First-principles data

| Compound | Space group | System | Theory | Remark | Result | lab value |
|---|---|---|---|---|---|---|
| Hf2GaAl3 | R-3m | - | DFT-PBEsol | - | single-crystal elastic constant C44 98.75 GPa; Poisson's ratio (Voigt–Reuss–Hill average) 0.194; polycrystalline longitudinal sound velocity 5.490 km/s; aggregate shear-wave velocity VS 3.383 km/s; Debye temperature from elastic wave velocities 434.7 K | - |
| Ba4Zn2PNAs2 | Pm, No. 6 | biaxial ε∥ = -1%, (001) plane | evGW0@PBEsol | - | calculated smallest direct gap 1.089 eV | - |
| BaPdCuGa | R3m | - | DFT-PBEsol | without LO-TO splitting | highest optical phonon frequency at Γ 212 cm-1 | - |
| Ge3Pb6C | R3m | - | DFT-PBEsol | - | formation energy from the elements 0.62 eV/atom | - |
| MnPd5 | Amm2, No. 38 | uniaxial strain ∥ [100]: +1.5% | DFT-PBEsol | - | mean atomic volume 14.5 Å3/atom | - |
| Mo3GaC2 | P63/mmc | on the lattice of Nb3GaC2 | DFT-PBEsol | - | density of states N(E) averaged over approximately EF ± 0.4 eV 0.700 states/eV per atom | - |
| Co2PtAl4 | R-3m, No. 166 | - | DFT-HSE06 | - | B0 170 GPa | - |
| calcium zinc oxysulfide | P63mc, No. 186 | - | DFT (LDA) | - | calculated bandgap 2.65 eV | band gap = 3.7 eV (experimental value quoted from Sambrook et al. 2007) |
| ReSSe | Pm, No. 6 | - | r2SCAN+D3(BJ) | - | mean atomic volume 19.2 Å3/atom | - |
| Al2Ti2O7 | C2/c, No. 15 | pressure: 3 GPa | DFT-r2SCAN | - | mean atomic volume 11.5 Å3/atom | - |
| Pb3SnSe2Te2 | R3m | - | DFT-PBEsol | doubtful: the gap is so narrow that the bands may be inverted | orientationally averaged effective hole mass (harmonic average) 0.081 m₀ | - |
| C6H6BFO2 | P21/c, No. 14 | biaxial ε∥ = +2%, (010) plane | BLYP+D3(BJ) | doubtful | orientationally averaged effective hole mass (harmonic average) 4.463 m₀ | - |
| Co5TlF12 | Cmmm, No. 65 | - | DFT-r2SCAN | - | maximum local spin moment 2.770 μ_B | - |
| MgCoSn2 | Cmcm | - | PET-OMat-S (machine-learned potential) | - | shear modulus (VRH average) 29.67 GPa; E_VRH 78.19 GPa; Poisson's ratio (Voigt–Reuss–Hill average) 0.317; polycrystalline longitudinal sound velocity 4.037 km/s; aggregate shear-wave velocity VS 2.088 km/s; Debye temperature from elastic wave velocities 258.3 K | - |
| W2Mo2SSe7 | P3m1 | +1.5% biaxial strain in the (0001) plane | GFN1-xTB (tight binding) | doubtful: it relaxed to a cell whose proportions differ from the given one's by over 8% | calculated smallest direct gap 0.477 eV | - |
| C36H22Br3N10 | P-1, No. 2 | pressure: 0.5 GPa | MS-PBEl | - | net magnetic moment μ 0.01 Bohr magnetons per atom | - |